According to DFT-HSE06, Mg$_{2}$ZnN$_{2}$ [I4/mmm] (-3.6% (100) biaxial strain) has a calculated E$_{g}$ of 0.88 eV.
According to SCAN+rVV10, Hf$_{3}$CuAl$_{3}$Si$_{2}$ [P-62m] has a calculated E$_{g}$ of 0.00 eV.
According to DFT-r2SCAN, BiIn$_{2}$SbTe$_{6}$ [Pm] (-3% (001) biaxial strain) (remark: doubtful: the gap is so narrow that the bands may be crossed or inverted) has a calculated E$_{g}$ of 0.06 eV.
According to WC, Ba3Lu4O9 [R3] (+2.4% biaxial strain in the (10-10) plane) has a calculated E$_{g}$ of 3.26 eV. Measurements on unstrained Ba3Lu4O9 (R3) find a band gap of 5.64 eV (powder, diffuse reflectance).
At the WC level, Na$_{2}$LaBiS$_{4}$ [P2/m] (+1% [100] uniaxial strain) shows a calculated E$_{g}$ of 1.84 eV.
According to DFT-r2SCAN, Ca$_{2}$YLuCo$_{4}$Ge$_{4}$ [C2/m] has a calculated E$_{g}$ of 0.00 eV.
At the SOGGA level, CsKIn$_{2}$Pb$_{2}$ [P4mm] (under +2.25% shear between [100] and [001]) shows a calculated E$_{g}$ of 0.00 eV.
At the DFT-PBEsol level, MnRhPtAl [F-43m] (using the MnCoPtAl cell parameters) shows a calculated E$_{g}$ of 0.00 eV.